Simulation summary

Compound & Space group & Case & Method & Remark & Calculated energy band gap [eV] & experimental value \\
\hline
ZrTaC2 & R-3m & +1% uniaxial strain along [0001] & PBE & - & 0.00 & - \\
Mg$_3$FeF$_8$ & Cmmm, orthorhombic & +1.8% shear, axes [010] and [100] & PBEsol & - & 0.21 & - \\
wurtzite-derived Zn$_3$WN$_4$ & - & -3.6% biaxial strain parallel to (100) & PBEsol & - & 2.62 & unstrained Zn3WN4 (Pmn21): band gap = 4.0 eV (powder, diffuse reflectance) \\
MoOsHgZn & P4mm, tetragonal & under an applied pressure of 8 GPa & PBE & - & 0.00 & - \\
TaZrCN & R3m, rhombohedral & - & LDA (VWN) & - & 0.00 & - \\
KLaTi2O6 & P4/mmm & +2.4% biaxial strain in the (001) plane & HSE06 & - & 3.17 & - \\
Ga$_2$AlAs$_3$ & I-4m2, tetragonal & - & GW (G0W0@PBE) & - & 1.71 & - \\
ZrReS4 & P-6m2 & on the lattice of MoReS4 & PBE & - & 0.00 & - \\
PtCoNi2 & R3m & - & PBE & - & 0.00 & - \\
2H-stannic sulfide & - & - & GW (G0W0@LDA) & - & 2.04 & band gap = 2.17 eV \\
CdSn$_3$S$_4$ & P4mm, tetragonal & - & rev-vdW-DF2 & - & 0.00 & - \\
ordered Si$_{0.5}$Ge$_{0.5}$ & P3m1, trigonal & - & GW (G0W0@PBE) & - & 0.81 & Si0.5Ge0.5 (alloy, amorphous): optical gap = 1.43 eV (film, hydrogenated a-Si,Ge:H, about 50 at.% Ge, magnetron sputtered, Tauc plot) \\
PbSnSeTe & R3m, rhombohedral & - & GW (G0W0@PBE) & - & 0.18 & - \\
Ge$_2$BiSb$_3$Te$_8$ & Pm, monoclinic & +1.5% biaxial strain in (001), no Poisson relaxation & HSE06@PBE & doubtful: the k-points may have missed a band edge, or a crossing of bands & 0.43 & - \\
Ti$_2$VCu$_3$ & P3m1, trigonal & under an applied pressure of 6 GPa & PBE & - & 0.00 & - \\
Pt4NiAl5 & P3m1 & - & PBE & - & 0.00 & - \\
cubic GeTe & Fm-3m & - & rVV10 & - & 0.58 & GeTe (R3m): optical gap = 0.8 eV (crystalline, approximate absorption edge, probably Burstein-shifted above the true gap) \\
α-Hg2MoO4 & C2/c & +2.4% uniaxial strain along [001] & HSE06@PBE & - & 2.57 & - \\
GaAl3O6 & R32 & - & HSE06@PBE & - & 6.73 & GaAl3O6 (alloy, R-3c): band gap = 7.88 eV (film, XPS energy-loss onset) \\
SnGeSi4O12 & C2 & +1% biaxial strain in the (001) plane & HSE06@PBE & - & 5.50 & - \\
BaAg$_5$ & P6/mmm, hexagonal & lattice fixed to that of BaPt$_5$ & PBE & - & 0.00 & - \\
bismuth antimonide & P4/mmm, tetragonal & initial symmetry Pm & HSE03 & - & 0.00 & - \\
palladium monogermanide & Pnma, orthorhombic & lattice fixed to that of NiGe & PBE & - & 0.00 & - \\
SiO2 & Pna21 & +1.5% biaxial strain in the (001) plane & HSE06@PBE & - & 7.33 & unstrained SiO2 (amorphous, fused silica): band gap = 9.0 eV (298 K) \\
PbSnSTe & Pmmn, orthorhombic & -1.2% uniaxial deformation along [001] & LDA & - & 0.00 & - \\
ordered Cd$_{0.5}$Zn$_{0.5}$Te & P3m1, trigonal & - & HSE06@PBE & - & 1.59 & - \\
Ti$_4$Nb$_2$C$_3$N$_3$ & Pm, monoclinic & +1.6% biaxial strain parallel to (001) & PBE & - & 0.00 & - \\
Zr$_3$CN$_2$ & P-3m1, trigonal & +1.5% uniaxial deformation along [1-100] & PBE & - & 0.00 & - \\
ordered WS$_{0.5}$Se$_{1.5}$ & P-6m2, hexagonal & - & PBE+D3(BJ) & - & 0.61 & - \\
gallium(III) fluoride & R-3c, rhombohedral & - & GW (G0W0@PBE) & - & 9.08 & band gap = 9.8 eV \\
Ga2B3N4As & R3m & +2.4% biaxial strain in the (0001) plane & PBE & - & 0.00 & - \\
ordered Ta$_{0.5}$Nb$_{0.5}$Sb & Imm2, orthorhombic & +1.6% biaxial strain parallel to (100) & PBE & - & 0.00 & - \\